r2SCAN predicts that Ni6BP2 (space group No. 189) (remark: metallic, and in good metals electrons carry most of the heat) has a κe (Wiedemann–Franz, 300 K) of 62 W m⁻¹ K⁻¹, a K/G of 2.46, a P-wave velocity VP of 6.78 km s⁻¹, a vt of 3.48 km s⁻¹, an average sound velocity of 3.90 km s⁻¹, a θD of 539 K and a minimum phonon thermal conductivity of 1.6 W m⁻¹ K⁻¹.
r2SCAN predicts that the nickel palladium platinum germanide Ni2PdPtGe2 (space group No. 99) (remark: metallic, and in good metals electrons carry most of the heat) has a κe (Wiedemann–Franz, 300 K) of 51 W m⁻¹ K⁻¹, a K/G of 3.61, a P-wave velocity VP of 4.76 km s⁻¹, a vt of 2.14 km s⁻¹, an average sound velocity of 2.41 km s⁻¹, a θD of 302 K and a minimum phonon thermal conductivity of 0.89 W m⁻¹ K⁻¹.
r2SCAN predicts that ScPd5P (space group P4/mmm) (remark: metallic, and in good metals electrons carry most of the heat) has a κe (Wiedemann–Franz, 300 K) of 37 W m⁻¹ K⁻¹, a K/G of 2.81, a P-wave velocity VP of 5.18 km s⁻¹, a vt of 2.55 km s⁻¹, an average sound velocity of 2.86 km s⁻¹, a θD of 342 K and a minimum phonon thermal conductivity of 0.93 W m⁻¹ K⁻¹.
r2SCAN predicts that Pd3Ga7 intermetallic (space group No. 229) (remark: metallic, and in good metals electrons carry most of the heat) has a κe (Wiedemann–Franz, 300 K) of 42 W m⁻¹ K⁻¹, a K/G of 2.30, a P-wave velocity VP of 4.64 km s⁻¹, a vt of 2.43 km s⁻¹, an average sound velocity of 2.72 km s⁻¹, a θD of 316 K and a minimum phonon thermal conductivity of 0.80 W m⁻¹ K⁻¹.
r2SCAN predicts that the hafnium ruthenium antimonide HfRuSb (space group No. 216) (remark: metallic, and in good metals electrons carry most of the heat) has a κe (Wiedemann–Franz, 300 K) of 14 W m⁻¹ K⁻¹, a K/G of 3.00, a P-wave velocity VP of 4.55 km s⁻¹, a vt of 2.19 km s⁻¹, an average sound velocity of 2.46 km s⁻¹, a θD of 267 K and a minimum phonon thermal conductivity of 0.66 W m⁻¹ K⁻¹.
r2SCAN gives TmZn12 (space group I4/mmm) (remark: metallic, and in good metals electrons carry most of the heat) a κe (Wiedemann–Franz, 300 K) of 73 W m⁻¹ K⁻¹, a K/G of 1.56, a P-wave velocity VP of 4.69 km s⁻¹, a vt of 2.76 km s⁻¹, an average sound velocity of 3.06 km s⁻¹, a θD of 369 K and a minimum phonon thermal conductivity of 0.94 W m⁻¹ K⁻¹.
r2SCAN gives the barium platinum phosphide BaPtP (space group No. 198) (remark: metallic, and in good metals electrons carry most of the heat) a κe (Wiedemann–Franz, 300 K) of 5.4 W m⁻¹ K⁻¹, a K/G of 2.64, a P-wave velocity VP of 3.94 km s⁻¹, a vt of 1.98 km s⁻¹, an average sound velocity of 2.22 km s⁻¹, a θD of 230 K and a minimum phonon thermal conductivity of 0.53 W m⁻¹ K⁻¹. In the lab, it shows a Debye temperature of 227 K (cubic LaIrSi-type, ceramic, calorimetric, heat capacity).
r2SCAN gives HoPtSn intermetallic (space group No. 189) (remark: metallic, and in good metals electrons carry most of the heat) a κe (Wiedemann–Franz, 300 K) of 24 W m⁻¹ K⁻¹, a K/G of 2.02, a P-wave velocity VP of 4.05 km s⁻¹, a vt of 2.21 km s⁻¹, an average sound velocity of 2.47 km s⁻¹, a θD of 265 K and a minimum phonon thermal conductivity of 0.61 W m⁻¹ K⁻¹.
r2SCAN predicts that Pd2Cu intermetallic (space group No. 139) (remark: metallic, and in good metals electrons carry most of the heat) has a κe (Wiedemann–Franz, 300 K) of 140 W m⁻¹ K⁻¹, a K/G of 3.27, a P-wave velocity VP of 4.76 km s⁻¹, a vt of 2.22 km s⁻¹, an average sound velocity of 2.50 km s⁻¹, a θD of 310 K and a minimum phonon thermal conductivity of 0.89 W m⁻¹ K⁻¹.
r2SCAN gives YPt2In intermetallic (space group No. 194) (remark: metallic, and in good metals electrons carry most of the heat) a κe (Wiedemann–Franz, 300 K) of 32 W m⁻¹ K⁻¹, a K/G of 3.37, a P-wave velocity VP of 3.93 km s⁻¹, a vt of 1.81 km s⁻¹, an average sound velocity of 2.04 km s⁻¹, a θD of 223 K and a minimum phonon thermal conductivity of 0.57 W m⁻¹ K⁻¹.
r2SCAN predicts that Ti2ZnAl3 intermetallic (space group No. 65) (remark: metallic, and in good metals electrons carry most of the heat) has a κe (Wiedemann–Franz, 300 K) of 50 W m⁻¹ K⁻¹, a K/G of 1.34, a P-wave velocity VP of 7.34 km s⁻¹, a vt of 4.49 km s⁻¹, an average sound velocity of 4.96 km s⁻¹, a θD of 592 K and a minimum phonon thermal conductivity of 1.5 W m⁻¹ K⁻¹.
r2SCAN gives CaPd7 intermetallic (space group No. 225) (remark: metallic, and in good metals electrons carry most of the heat) a κe (Wiedemann–Franz, 300 K) of 45 W m⁻¹ K⁻¹, a K/G of 3.57, a P-wave velocity VP of 4.41 km s⁻¹, a vt of 1.99 km s⁻¹, an average sound velocity of 2.24 km s⁻¹, a θD of 266 K and a minimum phonon thermal conductivity of 0.74 W m⁻¹ K⁻¹.
r2SCAN gives ordered Hf0.5Zr0.5B2 (space group No. 47) (remark: metallic, and in good metals electrons carry most of the heat) a κe (Wiedemann–Franz, 300 K) of 140 W m⁻¹ K⁻¹, a K/G of 1.02, a P-wave velocity VP of 8.20 km s⁻¹, a vt of 5.35 km s⁻¹, an average sound velocity of 5.86 km s⁻¹, a θD of 808 K and a minimum phonon thermal conductivity of 2.3 W m⁻¹ K⁻¹.
r2SCAN gives LuNi2B2C (space group No. 139) (remark: metallic, and in good metals electrons carry most of the heat) a κe (Wiedemann–Franz, 300 K) of 18 W m⁻¹ K⁻¹, a K/G of 2.43, a P-wave velocity VP of 6.03 km s⁻¹, a vt of 3.11 km s⁻¹, an average sound velocity of 3.48 km s⁻¹, a θD of 475 K and a minimum phonon thermal conductivity of 1.4 W m⁻¹ K⁻¹. Measurements on it find a Debye temperature of 409 K (single crystal, 77 K, from elastic constants, from ultrasonic single-crystal elastic constants).
r2SCAN predicts that Tb2Au2In (space group P4/mbm) (remark: metallic, and in good metals electrons carry most of the heat) has a κe (Wiedemann–Franz, 300 K) of 14 W m⁻¹ K⁻¹, a K/G of 2.70, a P-wave velocity VP of 3.39 km s⁻¹, a vt of 1.69 km s⁻¹, an average sound velocity of 1.90 km s⁻¹, a θD of 197 K and a minimum phonon thermal conductivity of 0.46 W m⁻¹ K⁻¹.
r2SCAN predicts that the hafnium niobium gallium carbide HfNbGaC (space group No. 164) (remark: metallic, and in good metals electrons carry most of the heat) has a κe (Wiedemann–Franz, 300 K) of 18 W m⁻¹ K⁻¹, a K/G of 1.45, a P-wave velocity VP of 5.78 km s⁻¹, a vt of 3.46 km s⁻¹, an average sound velocity of 3.83 km s⁻¹, a θD of 459 K and a minimum phonon thermal conductivity of 1.1 W m⁻¹ K⁻¹.
r2SCAN gives Hf4AuGeC2 (space group No. 187) (remark: metallic, and in good metals electrons carry most of the heat) an electronic thermal conductivity at 300 K from the Wiedemann–Franz law (PBEsol) of 24 W m⁻¹ K⁻¹, a K/G of 2.01, a P-wave velocity VP of 4.64 km s⁻¹, a vt of 2.54 km s⁻¹, an average sound velocity of 2.83 km s⁻¹, a θD of 334 K and a minimum phonon thermal conductivity of 0.85 W m⁻¹ K⁻¹.
r2SCAN predicts that SrMgAl3 intermetallic (space group No. 119) (remark: metallic, and in good metals electrons carry most of the heat) has a κe (Wiedemann–Franz, 300 K) of 50 W m⁻¹ K⁻¹, a K/G of 1.24, a P-wave velocity VP of 6.27 km s⁻¹, a vt of 3.91 km s⁻¹, an average sound velocity of 4.30 km s⁻¹, a θD of 447 K and a minimum phonon thermal conductivity of 0.95 W m⁻¹ K⁻¹.